{"formula": "hexagonal CrB2 (chromium diboride)", "sg": "No. 194", "xc": "DFT-r2SCAN", "computed VBM–CBM gap [eV]": 0.00, "measured": "CrB2 (P6/mmm): band gap 0 eV (a metal, no gap)"}
{"formula": "hexagonal ScNb3O6", "sg": "No. 193", "xc": "DFT-HSE06", "computed VBM–CBM gap [eV]": 1.64}